First-principles data

- monoclinic ordered Ge₀.₈Si₀.₂ (space group #12), neutral Ge-site vacancy (site 1 of 4), calculated in a cell of 30 atoms: GGA-PBEsol average nearest-neighbor outward relaxation at the defect site -0.578 angstrom, largest displacement magnitude among host-lattice atoms 2.083 angstrom
- monoclinic iridium boride Ir₂B₃(100) surface (space group #12), film thickness 15.7 Å: PET-MAD-S 1.6 (machine-learned potential) γ_surf 1.4 J/m^2
- fluorite-type SrCl2 (space group Fm-3m), neutral H interstitial, 24-atom cell: LDA M_tot per cell 1 μ_B, maximum site-projected spin moment 0.477 μ_B
- NbSeSBr2 (space group C2/m), sheet, 1 layer: PBE+D3(BJ) (remark: doubtful) hole eff. mass (directional harmonic avg.) 2.096 m_0
- cubic O₁₂P₃RbSn₄ (space group #219): GGA-PBEsol (remark: doubtful: the result may have an error that comes from the set-up or the analysis) average electron effective mass 1.24 m_0
- hexagonal Bi-Cu compound BiCu (space group #194), neutral Bi-site vacancy, calculated in a cell of 32 atoms: r2SCAN+rVV10 (remark: doubtful) mean density of states in a window of roughly ±0.4 eV centred on E_F 0.377 states/eV per atom
- monoclinic MoSeTe₃Zr (space group #6): r2SCAN+rVV10 mean density of states in a window of roughly ±0.4 eV centred on E_F 0.337 states/eV per atom
- trigonal AsIn₃PSb(112̄0) surface (space group #156), film thickness 6.5 Å: GGA-PBEsol γ_surf 0.5 J/m^2
- trigonal Pt₂S₇SbSn₂ (space group #156), distant pair: r2SCAN+D3(BJ) lattice parameter a 7.397 angstrom, lattice parameter c 10.48 angstrom, shortest Sb–Sb distance 4.642 angstrom
- cubic Ni(001) surface (space group #225), film thickness 15.6 Å: EAM (force field) γ_surf 1.6 J/m^2 [measured: Ni (Fm-3m): mean surface energy 2.28 J/m² (solid-vapor surface)]
- CSi7 (space group R3m): PW91 mean density of states in a window of roughly ±0.4 eV centred on E_F 0.082 states/eV per atom
- cubic palladium silicide PdSi (space group #198): GGA-PBEsol cell volume per atom 14 Å³ per atom [measured: PdSi (Pnma): volume 14.65 Å³/atom (diffraction)]
- hexagonal Sr-Mg compound SrMg₂ (space group #194), neutral O interstitial, calculated in a cell of 36 atoms: r²SCAN mean density of states in a window of roughly ±0.4 eV centred on E_F 0.619 states/eV per atom
- tetragonal cesium tin lead iodide Cs₄SnPb₃I₁₂ (space group #87): AM05 (remark: doubtful: it includes the strain energy of another functional's geometry) formation energy referenced to the P4/mbm phases of CsSnI₃ and CsPbI₃ 0.602 meV per atom
- orthorhombic tantalum oxide Ta₂O₅(010) surface (space group #65), film thickness 13.1 Å: LAK VBM depth below vacuum 5.9 eV
- trigonal Al₂As₂GaP(112̄0) surface (space group #156), film thickness 5.9 Å: HSE06@PBE calculated bandgap energy 1.1 eV
- trigonal GeMgN₂ (space group #156), Sb atom occupying a Ge lattice site, 1 in every 9, with -0.5% equibiaxial strain parallel to (0001) in the ordered crystal's frame: LDA calculated energy gap between occupied and unoccupied states 0.000 eV
- rock-salt PbSe (space group Fm-3m): TPSS maximum zone-centre vibrational frequency of the computational cell 87.00 cm⁻¹
- zirconium boride ZrB₂, thin (112̄0)-oriented layer, around 9 angstroms thick, outermost zirconium swapped out for niobium: LDA mean density of states in a window of roughly ±0.2 eV centred on E_F 0.308 states/eV per atom
- tetragonal O₂Si(110) surface (space group #82), film thickness 6.3 Å: r²SCAN VBM depth below vacuum 8.5 eV [measured: O2Si (amorphous): ionisation energy 9.4 eV]
- zinc-blende AlSb(110) surface, film thickness 10.9 Å: GGA-PBE VBM depth below vacuum 4.8 eV [measured: ionisation energy 5.22 eV (single crystal, (110) face, 2e+17 carriers per cm³, 300 K, p-type, photoemission threshold)]
- orthorhombic Se₂Si (space group #72), neutral Si-site vacancy, calculated in a cell of 36 atoms: HSE06 calculated largest gap near E_F 2.176 eV, calculated energy gap between occupied and unoccupied states 2.176 eV [measured: undoped Se2Si (phase not stated): band gap 2.4 eV]
- monoclinic GeO₈Pb₂Si (space group #6): LDA (remark: doubtful) hole eff. mass (directional harmonic avg.) 3.296 m_0
- tetragonal CN₂Nb₂Ti (space group #107), neutral N-site vacancy (next to 2 Nb and 4 Ti), 30 atoms per supercell, pure elements as reference: GGA-PBE formation energy 2.0 eV
- indium arsenide InAs, thin (110)-oriented layer, around 11 Å in thickness: GGA-PBE lattice parameter a 4.365 angstrom, b-axis length 6.173 angstrom, mean NN distance 2.662 angstrom, thickness between the outermost atoms 9.273 angstrom
- orthorhombic N₂STi₂ (space group #36): GGA-PBEsol (remark: doubtful: it includes the strain energy of another functional's geometry) E_form -1.3 eV atom⁻¹
- KMgBi (space group P4/nmm), (100) surface, 4.9 Å film: GGA-PBE VBM depth below vacuum 3.1 eV
- rhombohedral Al₄GaPSb₄ (space group #160): GGA-PBEsol calculated energy gap between occupied and unoccupied states 0.108 eV
- Ni-Ti compound NiTi, thin (010)-oriented layer, around 10 Å in thickness: LDA (VWN) mean density of states in a window of roughly ±0.2 eV centred on E_F 1.022 states/eV per atom
- monoclinic ordered Zr₀.₅Ti₀.₅O₂(110) surface (space group #12), film thickness 11.0 Å: GGA-PBEsol VBM depth below vacuum 7.1 eV
- trigonal scandium vanadium nitride Sc₂VN₃(101̄0) surface (space group #164), film thickness 7.9 Å: GGA-PBE WF 2.8 eV
- LiSbO2 (space group P4mm), sheet, 1 layer: r²SCAN calculated direct gap E_g,dir 3.309 eV